Calculated properties

MS2 predicts that a 2D sheet of As<sub>2</sub>Sb<sub>2</sub>Br<sub>3</sub>Cl<sub>3</sub>I<sub>6</sub> (remark: doubtful) has an electron affinity (EA) of 3.85 eV.

PBE0@PBE predicts that the CdZnS<sub>2</sub>(11-20) surface [P3m1, trigonal] (7.9 Å thick film) has a calculated E<sub>g</sub>^dir of 3.969 eV.

r²SCAN predicts that ScIn<sub>2</sub>AlN<sub>4</sub> [Cm, monoclinic] has a lattice parameter along the a axis of 12.44 Å, a b-axis lattice constant of 3.426 Å, a cell parameter along the c axis of 5.915 Å, a theoretical density of 5.352 g/cc, an average nearest-neighbor distance of 2.004 Å and a β (conventional cell) of 118.4 deg.

optB88-vdW predicts that a 2D sheet of PbSnI<sub>6</sub> [R3, rhombohedral] (number of layers: 1) has an IP of 6.36 eV.

PBE+D3(BJ) gives a (11-20) slab of caesium hexafluorobismuthate (CsBiF<sub>6</sub>) [R-3, rhombohedral] (8.2 Å thick film) (remark: doubtful: it includes the strain energy of another functional's geometry) a surface formation energy of 0.16 J/m².

PBE0@PBE predicts that rhombohedral bismuth iodide [R-3, rhombohedral] has a calculated E<sub>g</sub>^dir of 3.677 eV. Measurements on it find a smallest direct gap of 1.96 eV (single crystal, spectroscopic ellipsometry).

SevenNet-0 (machine-learned potential) predicts that Co2NiCu [Pmm2] has a bulk modulus K of 186 GPa.

GGA-PBEsol gives the KFe<sub>2</sub>S<sub>3</sub>(110) surface [Cmcm, orthorhombic] (6.7 Å thick film) (remark: doubtful) an E<sub>vac</sub> − E<sub>F</sub> of 3.86 eV.

GGA-PBE predicts that the CoAl<sub>6</sub>(010) surface [Immm, orthorhombic] (7.5 Å thick film) has an average DOS within approximately ±0.2 eV of the Fermi level of 0.510 states/eV per atom.

r²SCAN predicts that a neutral B vacancy (V<sub>B</sub>) (site 2 of 2) in GaAl<sub>3</sub>B<sub>2</sub>N<sub>6</sub> [Cm, monoclinic] (supercell size: 36 atoms) (remark: doubtful: the moment doesn't fit the electron count, so bands are partly filled on this k-mesh) has a calculated maximum bandgap in the neighbourhood of the Fermi energy of 3.577 eV and a calculated HOMO-LUMO energy gap ΔE<sub>HL</sub> of 0.000 eV.

r²SCAN predicts that the Zr<sub>2</sub>SiGe(010) surface [P2<sub>1</sub>/m, monoclinic] (3.9 Å thick film) has an average DOS within approximately ±0.2 eV of the Fermi level of 0.549 states/eV per atom.

GGA-PBEsol gives the (11-20) surface of Ga3Al2As3Sb2 [R3m] (4.1 Å film) a calculated E<sub>g</sub>^dir of 1.563 eV.